DFT results

Formula; Symmetry; System; measured; Functional; Remark; Result
AgAl; Pm; -; -; DFT-PBEsol; -; computed energy gap 0.00 eV
WAg3; I4/mmm; -; -; DFT-PBE; -; formation energy per atom 0.84 eV/atom
ordered Ta0.5Nb0.5WC2; P2/m; under biaxial strain of +0.5% in the (100) plane; -; DFT-r2SCAN; -; "unit cell dimension a 5.388 angstrom; lattice parameter b 3.144 angstrom; unit-cell parameter c 5.441 angstrom; volumetric mass density 13.20 g/cm3; average nearest-neighbor distance ⟨dNN⟩ 2.203 angstrom; minimum first-shell distance around W 2.193 angstrom"
tungsten(IV) sulfide (WS2); P63/mmc; uniaxial [11-20] strain of +2.4%; -; GFN1-xTB (tight binding); -; CBM effective mass 0.57 m0
Rb4SeS4; P-43m; -; -; DFT-PBE; -; compression modulus 13 GPa
BaAu2Se2; I4/mmm; -; -; DFT-PBE; -; volume per atom 25.1 Å³ per atom
ScBiRu2O6; R3; -; -; MACE-MPA-0 (machine-learned potential); -; volume per atom 12.3 Å³ per atom
Bi2MoO6; Cmce; at 4 GPa; -; DFT-PBEsol; -; "largest Mo–ligand distance in the first coordination shell 1.913 angstrom; relative volume change -3.542 %"
KH2N; P42/ncm; -; -; DFT-r2SCAN; doubtful; hole eff. mass (directional harmonic avg.) 4.810 m0
Hf3SnS8; -; sheet; -; WC; doubtful: the gap is so narrow that the bands may be crossed or inverted; computed energy gap 0.03 eV
wurtzite indium monoantimonide; -; -; InSb (F-43m): volume = 33.98 Å³/atom (diffraction); AM05; -; volume per atom 35.4 Å³ per atom
LaAsP2; C2/m; under biaxial strain of +3% in the (010) plane; -; DFT-PBEsol; -; computed energy gap 0.00 eV
In4AlN3P2; R3m; -; -; revPBE; -; formation energy per atom -0.03 eV/atom
ZrSSe; P3m1; -; -; rVV10; -; volume per atom 24.5 Å³ per atom
TaWAl6; P4/mmm; -; -; DFT-PBEsol; -; "density of states N(E) averaged over approximately EF ± 0.2 eV 0.458 states/eV per atom; Voigt–Reuss–Hill shear modulus 90.93 GPa; Hill-averaged Young's modulus 225.8 GPa; C11 219.0 GPa; C12 143.9 GPa; C13 74.19 GPa"
ordered Hf0.5Ti0.5I4; C2; -; -; DFT-PBE; doubtful; CBM effective mass 3.84 m0
ordered InCl0.5Br0.5; P4/mmm; -; -; MACE-MPA-0 (machine-learned potential); -; frequency of the lowest Γ-point optical mode (negative values denote imaginary frequencies) -42.71 1/cm
ScGaO3; C2/m; uniaxial [100] strain of -3%; -; DFT-PBEsol; -; CBM effective mass 0.43 m0
ordered In0.5Ga0.5Sb; P3m1; -; -; DFT-PBE; -; compression modulus 40 GPa
ordered Zr0.25Ti0.75O2; P2; -; -; PBEsol+U; doubtful; CBM effective mass 3.64 m0
LuScB2S6; R-3; -; -; WC; -; CBM effective mass 1.02 m0
CuAlSiSe4; I-4; -; -; PET-OMat-S (machine-learned potential); without LO-TO splitting; ω_max(Γ) 401 1/cm
Ga2AlN3; Cm; uniaxial [100] strain of +1.5%; Ga2AlN3 (alloy, P63mc): band gap = 4.09 eV (film, photoluminescence peak); HSE06@PBE; -; computed minimum direct band gap 3.775 eV
La2MoO6; I-42m; -; a = 4.089, c = 15.99 Å (diffraction); DFT-PBEsol; -; "unit cell dimension a 4.251 angstrom; unit-cell parameter c 16.14 angstrom; volumetric mass density 5.350 g/cm3; average nearest-neighbor distance ⟨dNN⟩ 2.052 angstrom"